Simulation summary

Q: What does PBEsol give for hexagonal Sc₂CoSiP₄ (P6̄m2)?
A: The density is 3.197 g/cm³, the mean distance to the nearest neighbour is 2.335 Å, the lattice constant a is 3.822 Å, the lattice constant c is 12.35 Å and the mean distance from the P site to its first shell of neighbours is 2.370 Å.

Q: What does PBE give for tetragonal Co₄W₄Si₇ (cobalt tungsten silicide) (I4/mmm)?
A: The magnetic moment is 0.00 μB/atom.

Q: What does PBEsol give for monoclinic SnSiO₄ (C2) (uniaxial [001] strain of +3%, laterally clamped)?
A: The energy relative to the unstrained cell is 1.174 meV/atom and the uniaxial stress, positive in tension is 0.980 GPa.

Task: estimate the PBEsol result for tetragonal NaInRe₂O₈ (sodium indium rhenium oxide) (I4̄).
Answer: density 5.644 g/cm³, mean distance to the nearest neighbour 1.891 Å, lattice constant a 5.591 Å, lattice constant c 12.01 Å and mean distance from the In site to its 8 nearest neighbours 2.746 Å

Task: estimate the r2SCAN result for maricite-type NaMnPO₄ (-0.5% isotropic strain within the (100) plane) (remark: not the ground state).
Answer: calculated band gap 2.98 eV
In the lab, unstrained NaMnPO4 (Pnma) shows a band gap of 5.18 eV (powder, UV-vis absorption).

Q: What does LDA+U give for orthorhombic Pb₂FeNbO₆ (lead iron niobium oxide) (Pmm2) (FM state) (remark: doubtful)?
A: The volume is 12.6 Å³/atom.

Q: What does PBE give for monoclinic SnZnGe₂N₄ (Cm) (remark: doubtful: it includes the strain energy of another functional's geometry)?
A: The formation energy is 0.26 eV/atom.

Q: What does r2SCAN+D3(BJ) give for trigonal Se (P3₁21) (remark: doubtful: it relaxed to a cell whose proportions differ from the given one's by over 8%)?
A: The volume is 26.9 Å³/atom.
Measurements on it find a volume of 27.10 Å³/atom (diffraction).

Task: estimate the LDA result for monoclinic MnCl₂ (manganese chloride) (C2/m) (-3.6% isotropic strain within the (001) plane).
Answer: largest spin moment on one atom 4.423 μB

Q: What does PBE give for tetragonal BaSrTi₂O₆ (barium strontium titanium oxide) (P4/mmm) (remark: doubtful)?
A: The hole mass (harmonic mean over directions) is 1.213 m_e.

Q: What does PBEsol give for NiCoB2 (Pmn21)?
A: The calculated band gap is 0.00 eV.

Q: What does PBE give for orthorhombic Ni₃O₂F₄ (Pmn2₁) (remark: not the ground state)?
A: The volume is 10.4 Å³/atom.

Q: What does PBE give for tetragonal CrO₂ (chromium oxide) (P4₂nm) (remark: not the ground state)?
A: The volume is 9.6 Å³/atom.
Measurements on CrO2 (P42/mnm) find a volume of 9.50 Å³/atom (diffraction).

Task: estimate the rSCAN result for a free-standing 2D crystal of V₂MoO₈ (vanadium molybdenum oxide) (uniaxial ε = -0.5% along the shortest lattice translation) (remark: doubtful).
Answer: electron affinity 7.25 eV

Q: What does PBEsol give for Nb3NiSe6 (P6322) (remark: not the ground state)?
A: The magnetic moment is 0.11 μB/atom.

Task: estimate the PBE result for hexagonal Sc₂TaSbN₄ (P6̄m2).
Answer: volume 12.0 Å³/atom

Q: What does PBE give for monoclinic FeTeS (P2₁/c)?
A: The shortest distance from Te to its first shell of neighbours is 2.464 Å and the longest distance from Te to its first shell of neighbours is 2.742 Å.

Task: estimate the PBE+D3(BJ) result for TiSnS2Se2 (C2/m) (+1% uniaxial strain along [010]).
Answer: lattice constant a 13.08 Å, lattice constant b 3.616 Å, lattice constant c 6.436 Å, density 4.840 g/cm³, mean distance to the nearest neighbour 2.531 Å and shortest distance from S to its first shell of neighbours 2.459 Å

Q: What does PET-OMAD-S (machine-learned potential) give for rhombohedral intermetallic Zn₅Pb (R32)?
A: The lowest optical phonon at the zone centre (negative if imaginary) is 16.20 cm⁻¹.

Q: What does r2SCAN give for tetragonal Cr₃MoO₁₂ (chromium molybdenum oxide) (P4) (remark: doubtful: it includes the strain energy of another functional's geometry)?
A: The formation energy is -1.62 eV/atom.

Q: What does LDA give for trigonal W₂SSe₃ (P3m1)?
A: The calculated band gap is 0.75 eV.

Q: What does PBE give for SrAgSeF (P4/nmm)?
A: The volume is 20.7 Å³/atom.

Q: What does PBE+D3(BJ) give for cubic perovskite CsPbI₃?
A: The calculated band gap is 1.07 eV.

Q: What does HSEsol give for monoclinic ScAlN₂ (scandium aluminum nitride) (C2/m) (remark: doubtful: it includes the strain energy of another functional's geometry)?
A: The energy relative to the Cm order is -16.37 meV/atom.

Q: What does LDA give for TiSiTe2 (Pmm2) (at 4.5 GPa)?
A: The density of states at the Fermi level is 0.539 states/eV per atom.

Q: What does r2SCAN+D3(BJ) give for SiSe2 (Ibam) (-3.6% uniaxial strain along [001], other dimensions held)?
A: The hole mass (harmonic mean over directions) is 1.289 m_e, the energy relative to the unstrained cell is 11.96 meV/atom and the uniaxial stress, positive in tension is -3.708 GPa.

Q: What does WC give for CdSrCrBiSe6 (F-43m)?
A: The calculated band gap is 0.00 eV.

Task: estimate the PBEsol result for β-brass (CuZn) (Pm-3m).
Answer: volume 12.2 Å³/atom
Measurements on CuZn (Pm-3m) find a volume of 12.77 Å³/atom (diffraction).

Q: What does HSE06 give for a free-standing 2D crystal of GeSe?
A: The calculated band gap is 1.25 eV.

Q: What does PBE give for rhombohedral RuCoSi₄ (ruthenium cobalt silicide) (R3̄m)?
A: The density of states within about 0.2 eV of the Fermi level is 0.355 states/eV per atom.

Q: What does rVV10 give for hexagonal SnZnS₂ (tin zinc sulfide) (P6̄m2)?
A: The electron effective mass is 0.70 m_e.

Task: estimate the r2SCAN+rVV10 result for rhombohedral Cd₄Sn₂SiGeO₁₂ (R3̄).
Answer: formation energy -1.80 eV/atom